Simulation summary

| Crystal | Symmetry | Case | Method | Remark | Result | experiment |
|---|---|---|---|---|---|---|
| ZrTiO4 | I-4m2 | +2% biaxial strain in the (001) plane | DFT (PBE) | - | strain perpendicular to the (001) plane -2.447 % | - |
| rocksalt YAs | - | ε = -2.25% along [001], all other strain components zero | DFT (PBE) | - | softest optical mode frequency at q = 0 (negative if unstable) 175.9 cm^-1 | - |
| monoclinic In2GaAs3 | Cm | - | DFT (PBE) | doubtful | Debye temperature ΘD from the average sound velocity 252.4 K | - |
| rhombohedral RbLaF4 | R-3m | biaxially strained by +1.6% in the (0001) plane, cell otherwise fixed | MACE-MPA-0+D3(BJ) (machine-learned potential) | - | energy relative to the unstrained structure 3.789 meV atom⁻¹; average in-plane normal stress (+ tensile, − compressive) 1.888 GPa | - |
| tetragonal CuNdO2 | I41/amd | - | DFT (PBE) | doubtful | DOS at the Fermi level 0.364 states/eV per atom | - |
| tetragonal Ga2PSb | P-4m2 | constrained to the Ga2AsSb lattice | DFT (PBEsol) | - | second-order elastic constant C44 43.74 GPa; Poisson's ratio (Hill) 0.198; longitudinal wave velocity of the polycrystalline aggregate 4.497 km s⁻¹; speed of sound (shear waves, polycrystal) 2.760 km s⁻¹; Debye temperature ΘD from the average sound velocity 307.8 K | - |
| Mg2SSe | R-3m | - | PBEsol+D3(BJ) | - | V/N 18.4 Å3/atom | - |
| orthorhombic W6Ir5Pt | Pmm2 | - | DFT (PBEsol) | - | mean density of states in a window of roughly ±0.4 eV centred on EF 0.564 states/eV per atom | - |
| BN | Fmm2 | - | HSE03 | - | theoretical band-gap energy 4.42 eV | BN (h-BN, P63/mmc): band gap = 6.1 eV |
| Ga5Al3N8 | Cm | +1.5% uniaxial strain along [001], other dimensions held | DFT (PBEsol) | - | mean nearest-neighbour (NN) spacing 1.923 Å; shortest center-to-vertex distance in the N coordination polyhedron 1.905 Å; distance from N to its farthest first-shell neighbor 1.973 Å | - |
| tetragonal Pb3Zr2SnO9 | P4mm | - | DFT (PBEsol) | - | ΔEf -2.21 eV atom⁻¹ | - |
| rhombohedral TlBiSeTe | R3m | -2% (0001) biaxial strain | PBE0@PBE | doubtful: the step to a band edge, which was taken from another method's bands, may not hold here | theoretical minimum direct band gap 0.967 eV | - |
| cubic ReO3 | - | +1.5% (110) biaxial strain | WC | - | V/N 13.5 Å3/atom | unstrained ReO3 (Pm-3m): volume = 13.02 Å³/atom (diffraction) |
| tetragonal TbTe2 | P4/nmm | +2.25% (001) biaxial strain | DFT (PBEsol) | - | strain perpendicular to the (001) plane -1.434 % | - |
| cubic RbPbI3 | Pm-3m | - | DFT (PBE) | - | second-order elastic constant C44 3.55 GPa; Poisson's ratio (Hill) 0.309; longitudinal wave velocity of the polycrystalline aggregate 2.375 km s⁻¹; speed of sound (shear waves, polycrystal) 1.249 km s⁻¹; Debye temperature ΘD from the average sound velocity 111.2 K | - |
| orthorhombic VPt2Si3 | Pmc21 | +3% (001) biaxial strain | DFT (r2SCAN) | - | unit-cell edge length a 3.579 Å; b-axis length 9.369 Å; length of lattice vector c 5.331 Å; density 9.761 g/cm3; mean nearest-neighbour (NN) spacing 2.451 Å; shortest center-to-vertex distance in the Si coordination polyhedron 2.390 Å | - |
| cubic Ba2ZnTeO6 | Fm-3m | - | DFT (PBEsol) | - | density 6.934 g/cm3; mean nearest-neighbour (NN) spacing 2.154 Å; unit-cell edge length a 8.143 Å; mean distance d_avg of the 6 nearest atoms from the Te site 1.952 Å | - |
| PtS2 | P-3m1 | +1% uniaxial strain along [1-100] | optB88-vdW | - | energy relative to the unstrained structure 0.926 meV atom⁻¹; stress along the uniaxial loading direction (positive for tension) 1.592 GPa | - |
| Ti5WC3 | Cm | - | DFT (PBEsol) | - | V/N 12.6 Å3/atom | - |
| CdZnSnGeO6 | R3 | +3.6% shear strain between [0001] and [1-100] | DFT (PBEsol) | - | mean nearest-neighbour (NN) spacing 1.971 Å; shortest center-to-vertex distance in the O coordination polyhedron 1.912 Å; distance from O to its farthest first-shell neighbor 2.371 Å | - |
| orthorhombic Ir5NiGe3Si3 | Imm2 | - | DFT (PBEsol) | - | ΔEf -0.25 eV atom⁻¹ | - |
| TaCo2Cu | P3m1 | - | MACE-MPA-0 (machine-learned potential) | without LO-TO splitting | top zone-centre optical mode 231 cm^-1 | - |
| trigonal CdZnS2 | P3m1 | -1.2% (10-10) biaxial strain | revPBE | - | effective mass of electrons 0.15 m_e | - |
| hexagonal WSeTe | P-6m2 | - | SevenNet-l3i5+D3(BJ) (machine-learned potential) | - | ΔEf -0.32 eV atom⁻¹ | - |